First-principles data

[DFT (r2SCAN)] IrZn15 (space group P-6m2): volume = 14 Å³ per atom
[r²SCAN+U] Cs2CuPuI6 (space group C2/m): volume = 45 Å³ per atom
[DFT (r2SCAN)] Ba₅Sr₆ (space group Immm): volume = 63 Å³ per atom
[DFT (r2SCAN)] SrZn₂Ge₂ (space group P4/nmm): volume = 20 Å³ per atom
[r²SCAN+rVV10] RbMg₄Sb₃ (space group P4/mmm): volume = 31 Å³ per atom
[r²SCAN+rVV10] K₃Sb₂ (space group C2/c): volume = 38 Å³ per atom
[DFT (r2SCAN)] NaScNp₂O₈ (space group Cmmm): volume = 13 Å³ per atom
[r²SCAN+rVV10] C₁₂H₁₂Cl₄N₂Pd (space group P-1): volume = 11 Å³ per atom [measured: volume = 11.74 Å³/atom (193 K, diffraction)]
[DFT (r2SCAN)] Th₂FeB₁₀ (space group Pbam): volume = 10 Å³ per atom [measured: volume = 10.19 Å³/atom (diffraction)]
[DFT (r2SCAN)] LaIr₂Zn₂ (space group P4/mmm): volume = 19 Å³ per atom
[r²SCAN+U] ZnNiAl₄O₈ (space group R3m): volume = 9 Å³ per atom
[DFT (r2SCAN)] Ni3Pd2Ga8 (space group Cmmm): volume = 15 Å³ per atom
[DFT (r2SCAN)] SmTbO₂Te (space group I4mm): volume = 20 Å³ per atom
[r²SCAN+rVV10] Cs₄AuI₂Cl (space group P2/m): volume = 49 Å³ per atom
[DFT (r2SCAN)] YNbNi (space group Pmmn): volume = 19 Å³ per atom
[DFT (r2SCAN)] La₂SbS₅ (space group Pbam): volume = 23 Å³ per atom